First-principles data

Task: estimate the MS2 result for alpha-Tb (remark: 4f moments left out).
Answer: net spin moment 0.0 μB/atom
In experiments on it, the saturation moment per atom is 9.34 μB (hcp, 0 K).

Task: estimate the AM05 result for Cu2CoSnS4 (space group I-42m) (remark: in its own antiferromagnetic order).
Answer: net spin moment 0.0 μB/atom

Q: What does vdW-DF3-opt2 give for tetragonal Mo5Si3 (space group I4/mcm)?
A: The net spin moment is 0.0 μB/atom.

Task: estimate the DFT-PBEsol result for gaspéite (NiCO3) (remark: in its own antiferromagnetic order).
Answer: net spin moment 0.0 μB/atom

Task: estimate the PBE0 result for RbFeMo2O8 (space group P-3m1) (remark: in its own antiferromagnetic order).
Answer: net spin moment 0.0 μB/atom

Task: estimate the DFT (LDA) result for rutile CoF2 (remark: in its own antiferromagnetic order).
Answer: net spin moment 0.0 μB/atom

Q: What does AM05 give for Nb3Br8 (space group R-3m) (remark: it relaxed far from the starting structure)?
A: The net spin moment is 0.0 μB/atom.

Task: estimate the LAK result for ilmenite-type CoTiO3 (remark: in its own antiferromagnetic order).
Answer: net spin moment 0.0 μB/atom

Task: estimate the r2SCAN-L result for MoF5 (space group C2/m) (remark: in its own antiferromagnetic order).
Answer: net spin moment 0.0 μB/atom

Q: What does RPBE give for ScOs2 (space group P63/mmc)?
A: The net spin moment is 0.0 μB/atom.

Q: What does revPBE give for MnP-type IrSi (space group Pnma)?
A: The net spin moment is 0.0 μB/atom.

Task: estimate the revTPSS result for marcasite FeTe2.
Answer: net spin moment 0.0 μB/atom

Q: What does HSEsol give for CdI2-type TiCl2 (remark: in its own antiferromagnetic order)?
A: The net spin moment is 0.0 μB/atom.

Q: What does B3LYP give for GdRh (space group Pm-3m)?
A: The net spin moment is 3.4 μB/atom.
In the lab, GdRh (phase not stated) shows a saturation moment per atom of 3.3 μB (4.2 K).

Task: estimate the RPBE result for Heusler Fe2MnSi (remark: in its own antiferromagnetic order).
Answer: net spin moment 0.0 μB/atom
Experiment gives Fe2MnSi (Fm-3m) a saturation moment per atom of 0.625 μB (isothermal magnetization at 100 K).

Q: What does vdW-DF3-opt2 give for Ce2O3 (space group P-3m1)?
A: The net spin moment is 0.4 μB/atom.

Task: estimate the vdW-DF3-opt2 result for Cr3Si-type Nb3Al.
Answer: net spin moment 0.0 μB/atom

Task: estimate the HSEsol result for rock-salt TmTe (4f electrons treated as valence) (remark: in its own antiferromagnetic order).
Answer: net spin moment 0.0 μB/atom

Q: What does MS2 give for delta-MoN (space group P63mc)?
A: The net spin moment is 0.0 μB/atom.

Q: What does vdW-DF3-opt2 give for MnGa4 (space group Im-3m) (remark: in its own antiferromagnetic order)?
A: The net spin moment is 0.0 μB/atom.

Q: What does PBE0 give for spinel HgCr2Se4?
A: The net spin moment is 0.9 μB/atom.
When HgCr2Se4 (Fd-3m) is measured, the saturation moment per atom is 0.771 μB (spinel, 4 K).

Q: What does B3LYP give for inverse spinel CoGa2O4 (space group Imma) (remark: in its own antiferromagnetic order)?
A: The net spin moment is 0.0 μB/atom.

Task: estimate the rev-vdW-DF2 result for cubic Laves phase GdAl2.
Answer: net spin moment 2.5 μB/atom
Experimentally, GdAl2 (Fd-3m) has a saturation moment per atom of 2.37 μB (MgCu2 type, single crystal, 4.2 K, induction magnetometry).

Q: What does optB86b-vdW give for EuIr2Si2 (space group I4/mmm)?
A: The net spin moment is 1.3 μB/atom.

Q: What does hybrid DFT (HSE06) give for Pd2HfIn (space group Fm-3m)?
A: The net spin moment is 0.0 μB/atom.

Q: What does revPBE+D3 give for LuCo3 (space group R-3m)?
A: The net spin moment is 0.9 μB/atom.

Task: estimate the DFT-PBEsol result for haydeeite (Cu3Mg(OH)6Cl2) (remark: in its own antiferromagnetic order).
Answer: net spin moment 0.0 μB/atom

Task: estimate the r2SCAN0 result for K3Mo10O30 (space group C2/m).
Answer: net spin moment 0.0 μB/atom

Task: estimate the HSE06+D3 result for YbAgGe (space group P-62m).
Answer: net spin moment 0.0 μB/atom

Q: What does MS2 give for T′-Nd2CuO4 (space group I4/mmm) (remark: in its own antiferromagnetic order; 4f moments left out)?
A: The net spin moment is 0.0 μB/atom.

Q: What does DFT-PBEsol give for CeS (space group Fm-3m)?
A: The net spin moment is 0.0 μB/atom.

Q: What does revPBE+D3 give for L21 Ni2ZrAl?
A: The net spin moment is 0.0 μB/atom.